DFT results

| Crystal | Symmetry | Theory | Cell volume per atom [Å3/atom] | measured |
|---|---|---|---|---|
| orthorhombic YbPdIr | Imma | SCAN | 17 | - |
| monoclinic P$_{4}$Se$_{3}$S$_{3}$ | P2$_{1}$ | HSE06+D3 | 26 | - |
| rhombohedral barium hexafluoronickelate(IV) | R-3m | HSE06 hybrid DFT | 14 | - |
| rhombohedral Sc$_{4}$HfAl$_{2}$ | R-3m | GGA-PBEsol | 21 | - |
| La2Ru2Ga | C2/c | TM | 21 | - |
| orthorhombic Ca$_{3}$Cu$_{2}$O$_{5}$ | Immm | GGA-PBEsol | 12 | - |
| Sc2MgS4 | Fd-3m | DFT-LDA | 21 | volume = 21.43 Å³/atom (diffraction) |
| tetragonal KAg$_{2}$SbSe$_{4}$ | I-42m | PET-OMAD-S (machine-learned potential) | 28 | - |
| Fe5Pt4 | I4/mmm | GGA-PBEsol | 13 | - |
| Al2Sn2Si2O11 | P-1 | rev-vdW-DF2 | 14 | - |
| Mg8AuAl2 | Immm | GGA-PBEsol | 20 | - |
| Sr2PtSn6 | P-3m1 | GGA-PBEsol | 26 | - |
| tetragonal Ta$_{8}$Mo | I4/mmm | EAM (force field) | 18 | - |
| SrNi4P2 | P42/mnm | r2SCAN+rVV10 | 13 | - |
| hexagonal Ti$_{3}$Pd$_{3}$Ge$_{2}$Si | P-62m | GGA-PBEsol | 15 | - |
| tetragonal FrLiTe | P4/nmm | PET-MAD-S 1.6 (machine-learned potential) | 36 | - |
| tetragonal SrLaAl$_{2}$O$_{6}$ | P4/mmm | r2SCAN meta-GGA | 11 | - |
| SmCu2Sn2 | P4/nmm | PET-OMat-S (machine-learned potential) | 21 | - |
| trigonal Cs$_{2}$ScCoBr$_{6}$ | P-3m1 | GGA-PBEsol | 30 | - |
| monoclinic Mn$_{2}$FeCo | Cm | MACE-MPA-0 (machine-learned potential) | 11 | - |
| orthorhombic CrNi$_{5}$ | Amm2 | MEAM (force field) | 11 | - |
| HgP2 | P63/mmc | MACE-MPA-0 (machine-learned potential) | 25 | - |
| tetragonal CuHg$_{2}$GaS$_{4}$ | I-42m | r2SCAN meta-GGA | 22 | - |
| monoclinic Fe$_{4}$Si$_{5}$Ge$_{3}$ | C2 | r2SCAN meta-GGA | 15 | - |